Computed values

Cd₂MgS₄Zn (space group Pm); HSE06; theoretical bandgap 2.83 eV
β-P₂W, -2% (001) biaxial strain; WC; theoretical bandgap 0.00 eV; vs experiment: unstrained P2W (Cmc21): band gap = 0 eV (a metal, no gap)
AuInSc₂ (space group P4/mmm), P = 1 GPa; HSE06; theoretical bandgap 0.00 eV
HfS₂Se₄Zr₂ (space group P3m1); r2SCAN+rVV10; theoretical bandgap 0.61 eV
GeSi₅ (space group I4̄m2), ε_[001] = -2.4%, uniaxial; HSE06; theoretical bandgap 0.78 eV
Li₂O (space group Pnma), -1.2% (001) biaxial strain; vdW-DF3-opt1; theoretical bandgap 5.93 eV; vs experiment: unstrained Li2O (Fm-3m): band gap = 8.0 eV (single crystal)
Hg₄MgSeTe₄ (space group Imm2), P = 2 GPa; HSE06; theoretical bandgap 0.45 eV
Cd₃Se₇Zn₄ (space group R3m), +1% (0001) biaxial strain; TM; theoretical bandgap 0.91 eV